When Rh2NiSb (I4/mmm) is calculated with r2SCAN, the volume is 14.4 Å³/atom.
When monoclinic RbAuBrCl2 (C2/m) is calculated with r2SCAN+rVV10, the volume is 29.8 Å³/atom.
We ran r2SCAN on tetragonal YbTaRu2 (P4/mmm) and found that its volume is 17.2 Å³/atom.
In the lab, NaRuO2 (R-3m) shows a volume of 10.84 Å³/atom (diffraction). When monoclinic NaRuO2 (C2/m) is calculated with r2SCAN, the volume is 10.8 Å³/atom.